Calculated properties

Measurements on RbCl (Fm-3m) find a band gap of 8.3 eV. At the DFT-HSE06 level, B1 rubidium chloride shows a calculated Eg^dir of 6.269 eV.
According to DFT-r2SCAN, an InRbTe2(101) slab in I4/mcm, #140 (film thickness 5.6 Å) has a calculated Eg^dir of 2.382 eV.
Measurements on bulk W0.5Mo0.5Se2 (alloy, P63/mmc) find a smallest direct gap of 1.6 eV (80 K, reflectance). At the PBE0@PBE level, an isolated sheet of ordered W0.5Mo0.5Se2 in Pmma, #51 (4-layer) shows a calculated Eg^dir of 2.327 eV.
In experiments on RuGe0.5Si0.5 (alloy, P213), the band gap is 0.2 eV (electrical transport). At the DFT-HSE06 level, ordered RuGe0.5Si0.5 in P21, #4 (remark: doubtful: the step to a band edge, which was taken from another method's bands, may not hold here) shows a calculated Eg^dir of 0.663 eV.